DFT results

Cu₂ZnZrSe₄ (I4̄2m, no. 121) by v2-sregTM -> computed E_gap 0.90 eV
RhCu₂Al₂ (Cm, no. 8) by hybrid DFT (HSE06) -> computed E_gap 0.00 eV
alpha-cristobalite silicon dioxide (P4₁2₁2, no. 92), +1% isotropic strain within the (001) plane by r²SCAN+D4 -> computed E_gap 6.17 eV; vs expt.: unstrained SiO2 (phase not stated): band gap 9.0 eV (indirect)
ferroelectric LiTaO3 (R3c), at 5 GPa by r²SCANh -> computed E_gap 5.30 eV; vs expt.: LiTaO3 (R3c) at ambient pressure: band gap 4.7 eV
Zr₂Ru₃PdSi₃ (Amm2, no. 38) by HSE12 -> computed E_gap 0.00 eV
AsF₄ (P1, no. 1), under 4.5 GPa by DD-r²SCANH+SOC -> computed E_gap 8.35 eV
ordered Mg₀.₇₅Hg₀.₂₅Se (Pm3̄m, no. 221) by DFT (r2SCAN) -> computed E_gap 0.00 eV
YTi₃ (Cmcm, no. 63), constrained to the ScTi₃ lattice by r²SCAN+SOC -> computed E_gap 0.00 eV
AgTlSe₂ (R3̄m, no. 166), -1.2% isotropic strain within the (112̄0) plane by DFT (r2SCAN) -> computed E_gap 0.00 eV; vs expt.: unstrained AgTlSe2 (phase not stated): band gap 0.72 eV
zircon-type lutetium orthovanadate, +2.4% [001] uniaxial strain, lateral dimensions fixed by hybrid DFT (HSE06) -> computed E_gap 4.39 eV; vs expt.: unstrained LuVO4 (I41/amd): band gap 3.79 eV (normal-incidence reflectance maximum)
Nb3C (Immm) by hybrid DFT (HSE06) -> computed E_gap 0.00 eV
RbCdYF₆ (P312, no. 149), constrained to the RbCdBiF₆ lattice by DFT (r2SCAN) -> computed E_gap 5.79 eV
HgSbP (Cm, no. 8), +1.6% [010] uniaxial strain, lateral dimensions fixed by HSE06+D3(BJ) -> computed E_gap 0.00 eV
K4BeAs2 (R-3m) by hybrid DFT (HSE06) -> computed E_gap 1.55 eV
molybdenum triselenide (MoSe₃) (Imma, no. 74) by HISS -> computed E_gap 0.00 eV
barium monoaluminate (BaAl₂O₄) (Ama2, no. 40) by DFT (r2SCAN) -> computed E_gap 4.54 eV; vs expt.: BaAl2O4 (P63): optical gap 6.5 eV (roughly, at 10 K, by ultraviolet excitation spectroscopy, on a powder)